DFT results

Compound & Symmetry & Method & Result & observed \\
\hline
PO & P-1 & HSE06+D3 & bulk modulus in HSE06 33 GPa; shear modulus in HSE06 16 GPa; Young's modulus in HSE06 42 GPa & - \\
Zn₄B₆O₁₃ & I-43m, #217 & HSE06 hybrid DFT & bulk modulus in HSE06 200 GPa; shear modulus in HSE06 99 GPa; Young's modulus in HSE06 254 GPa & bulk modulus 196 GPa (from ultrasonic elastic constants) \\
AlB2-type TiB2 & P6/mmm & HSE06 hybrid DFT & bulk modulus in HSE06 274 GPa; shear modulus in HSE06 280 GPa; Young's modulus in HSE06 626 GPa & bulk modulus 244 GPa, shear modulus 249 GPa (ceramic), Young's modulus 510 GPa (fiber) \\
Mg₃(BO₃)(CO₃)(OH) & C2, #5 & HSE06 hybrid DFT & bulk modulus in HSE06 92 GPa; shear modulus in HSE06 52 GPa; Young's modulus in HSE06 132 GPa; Young's modulus over density 46.5 GPa cm³/g & - \\
W₉O₃N₁₃ & Cm, #8 & HSE06 hybrid DFT & bulk modulus in HSE06 264 GPa; shear modulus in HSE06 168 GPa; Young's modulus in HSE06 417 GPa; acoustic impedance 76.9 MRayl & - \\
Lu₂Ta₃ReRu₉Sn₅ & I-4m2, #119 & HSE06 hybrid DFT & bulk modulus in HSE06 224 GPa; shear modulus in HSE06 131 GPa; Young's modulus in HSE06 328 GPa & - \\
Lu2BeO4 & I4/mmm & HSE06 hybrid DFT & bulk modulus in HSE06 211 GPa; shear modulus in HSE06 132 GPa; Young's modulus in HSE06 328 GPa & - \\
Tl6Se2S & P31m & HSE06+D3 & bulk modulus in HSE06 23 GPa; shear modulus in HSE06 11 GPa; Young's modulus in HSE06 28 GPa; mean sound speed 1.22 km/s; shear modulus of the softest plane and direction 5.2 GPa & - \\